Calculated properties

When W4SSe7 (space group P3m1, trigonal) is calculated with HISS+SOC, the calculated band gap is 0.00 eV. When Sb2SSe2 (space group Pnnm, orthorhombic) is calculated with DFT-HSE06, the calculated band gap is 0.00 eV. In the lab, Sb2SSe2 (alloy, Pnma) shows a band gap of 1.25 eV (nanostructure, optical absorption).